DFT results

[HSE06] NbRu₂Al [Fm3̄m], +1.5% axial strain in the [111] direction: volume = 14.5 Å³/atom; vs measured: unstrained NbRu2Al (Fm-3m): volume = 14.43 Å³/atom (diffraction)
[r2SCAN] Na₂Sn₂O₅ [C2/m]: volume = 16.2 Å³/atom
[rVV10] Sn2TiSe4S2 [C2/m]: density of states within about 0.2 eV of the Fermi energy = 0.259 states/eV per atom
[EAM (force field)] W4Ag [I4/m]: elastic stiffness constant C44 = 133.2 GPa, Poisson's ratio (Voigt–Reuss–Hill average) = 0.295, longitudinal wave velocity of the polycrystalline aggregate = 4.946 km s⁻¹, transverse wave speed c_T in a polycrystalline solid = 2.666 km s⁻¹, Debye temperature Θ_D from the average sound velocity = 347.9 K